First-principles data

| Compound | Symmetry | System | Functional | Remark | Highest-frequency Γ mode without LO–TO splitting [cm^-1] | observed |
|---|---|---|---|---|---|---|
| rock salt yttrium nitride | - | - | LDA | without LO-TO splitting | 198 | - |
| Sn3Ge3N8 | Imm2 | - | PBEsol | without LO-TO splitting | 812 | - |
| wurtzite cadmium telluride | - | - | PBE+D3(BJ) | without LO-TO splitting | 146 | CdTe (F-43m): highest zone-centre phonon 141 cm⁻¹ (Raman scattering) |
| TaBiSr2O6 | P4/mmm | - | BLYP | without LO-TO splitting | 744 | - |
| GeSi7 | Pm | -1.2% [001] uniaxial strain | PET-MAD-S 1.6 (machine-learned potential) | without LO-TO splitting | 504 | - |
| RuAsP | Pmn21 | -1.5% uniaxial strain along [001] | PBE | without LO-TO splitting | 447 | - |
| CdPbSSe | Pmm2 | - | PET-MAD-S 1.6 (machine-learned potential) | without LO-TO splitting | 231 | - |
| NiTaGe2Si2 | F222 | - | PET-OMat-S (machine-learned potential) | without LO-TO splitting | 317 | - |
| W4Nb | C2/m | - | PET-MAD-S 1.6 (machine-learned potential) | without LO-TO splitting | 210 | - |
| Zn2MgO3 | I-4m2 | +2.4% biaxial strain in (001), no Poisson relaxation | SevenNet-l3i5 (machine-learned potential) | without LO-TO splitting | 527 | - |
| 3C-SiC | F-43m | +2.4% uniaxial strain along [001], other dimensions held | RPBE | without LO-TO splitting | 749 | unstrained SiC (3C (zinc blende), F-43m): highest zone-centre phonon 797.5 cm⁻¹ (292 K, FTIR reflectance) |
| MoHfCN | R3m | - | PET-OMat-S (machine-learned potential) | without LO-TO splitting | 579 | - |
| Heusler InCu2La | - | -1.5% [111] uniaxial strain | PET-OMat-S (machine-learned potential) | without LO-TO splitting | 146 | - |
| B2 ruthenium aluminide | Pm-3m | +2.4% axial strain along [001] at fixed cross-section | SevenNet-l3i5 (machine-learned potential) | without LO-TO splitting | 225 | - |
| AlGa2As3 | Cm | - | MACE-MPA-0 (machine-learned potential) | without LO-TO splitting | 332 | - |
| SnTi2O | Cmmm | - | MACE-MPA-0 (machine-learned potential) | without LO-TO splitting | 456 | - |
| ReW | Cmmm | +2% biaxial strain in (100), no Poisson relaxation | SevenNet-l3i5 (machine-learned potential) | without LO-TO splitting | 193 | - |
| SnMg2SiO6 | R3 | - | PBE+D3(BJ) | without LO-TO splitting | 693 | - |
| hcp Re | P63/mmc | - | PBEsol | without LO-TO splitting | 118 | - |
| S (sulfur) | P3221 | - | PBE+D3(BJ) | without LO-TO splitting | 464 | S (Fddd): highest zone-centre phonon 477 cm⁻¹ (the highest of the modes with A_g symmetry, below 20 K, by vibrational spectroscopy) |
| CdCaO2 | P4/mmm | ε_biax = +1.2% in the (001) plane | PET-OMAD-S (machine-learned potential) | without LO-TO splitting | 405 | - |
| cubic Laves phase SrPd2 | Fd-3m | - | PBEsol | without LO-TO splitting | 221 | - |
| GaInN2 | P-4m2 | at 1.5 GPa | GFN1-xTB (tight binding) | without LO-TO splitting | 445 | - |
| MoNb2Zr2C5 | R-3m | - | PET-OMat-S (machine-learned potential) | without LO-TO splitting | 628 | - |
| Pd4Sn3Si | R3 | - | PET-MAD-S 1.6 (machine-learned potential) | without LO-TO splitting | 323 | - |
| PtCo5Fe6 | Pmmm | - | EAM (force field) | without LO-TO splitting | 317 | - |
| B2 NiAl | Pm-3m | - | EAM (force field) | without LO-TO splitting | 274 | - |
| zinc blende gallium antimonide | F-43m | - | PBE | without LO-TO splitting | 213 | highest zone-centre phonon 225.6 cm⁻¹ (zinc blende, Raman scattering) |
| PdNi2Co | P2/m | - | SevenNet-l3i5 (machine-learned potential) | without LO-TO splitting | 299 | - |
| wurtzite copper(I) chloride | P63mc | +2% axial strain along [1-100] at fixed cross-section | PET-OMat-S+D3(BJ) (machine-learned potential) | without LO-TO splitting | 266 | unstrained CuCl (F-43m): highest zone-centre phonon 166 cm⁻¹ (4.2 K, inelastic neutron scattering) |
| zinc blende SiGe | F-43m | shear strain of +2.25% between the [110] and [001] directions | PBEsol | without LO-TO splitting | 410 | Si0.5Ge0.5 (diamond-type random alloy, Fd-3m): highest zone-centre phonon 490 cm⁻¹ (film, 300 K, Raman scattering) |
| Ti2SrBaS6 | P-6m2 | - | MACE-MPA-0 (machine-learned potential) | without LO-TO splitting | 388 | - |